{"formula": "CuAlTe2", "sg": "R-3m", "xc": "LDA", "mean atomic volume [A^3/atom]": 21}
{"formula": "Pt10InSn", "sg": "C2/m", "xc": "r²SCAN-L", "mean atomic volume [A^3/atom]": 16}
{"formula": "palladium tetrafluoride", "sg": "Fdd2", "xc": "PET-MAD-S 1.6 (machine-learned potential)", "remark": "doubtful", "mean atomic volume [A^3/atom]": 13, "expt.": "volume 12.57 Å³/atom (diffraction)"}
{"formula": "half-Heusler NbCoGe", "xc": "LDA", "mean atomic volume [A^3/atom]": 15}
{"formula": "CaSn3Te4", "sg": "Pm-3m", "xc": "SG4", "mean atomic volume [A^3/atom]": 31}
{"formula": "silicon carbide", "sg": "P3m1", "case": "(11-20) biaxial strain, ε = -1.5%", "xc": "HSEsol", "mean atomic volume [A^3/atom]": 10, "expt.": "unstrained SiC (R3m): volume 10.36 Å³/atom (diffraction)"}
{"formula": "Mg2LaTaO6", "sg": "P21/c", "xc": "MACE-MPA-0+D3(BJ) (machine-learned potential)", "mean atomic volume [A^3/atom]": 12}
{"formula": "Ir5Pt", "sg": "Cmmm", "case": "-1% biaxial strain in the (001) plane", "xc": "PET-MAD-S 1.6 (machine-learned potential)", "mean atomic volume [A^3/atom]": 14}